Benchmark for Hg3OCl4 (P213)

Volume. In the lab it is 24.81 Å³/atom (diffraction). Calculations give 24.23 Å³/atom with r2SCAN+rVV10 and 25.26 Å³/atom with DFT-r2SCAN.